- Si3GeSn2 (I-4m2), (100) surface, 6.2 Å film, hydrogen-capped: PBE0@PBE theoretical energy gap 2.34 eV
- VSbO5 (Pm): r2SCAN theoretical energy gap 0.58 eV
- 1T-HfSe2 (P-3m1), sheet, 2-layer-thick film: LDA theoretical energy gap 0.29 eV; vs expt.: bulk HfSe2 (P-3m1): band gap = 1.1 eV
- CaSc2CO2 (I4/mmm), (100) surface plane, t_film = 5.9 Å: PBE theoretical energy gap 0.00 eV
- Ba2HF3 (R3m), (11-20) surface plane, t_film = 4.4 Å: PBEsol theoretical energy gap 3.52 eV
- CsRbSe (P4/nmm): HSE06@PBE theoretical energy gap 2.70 eV
- Li2CPN (Fmm2): PBE theoretical energy gap 2.36 eV
- Na2Zn2S3 (P21/c), (010) surface plane, t_film = 7.1 Å: HSE06@PBE theoretical energy gap 3.49 eV; vs expt.: bulk Na2Zn2S3 (C2/c): band gap = 3.6 eV (powder, diffuse reflectance)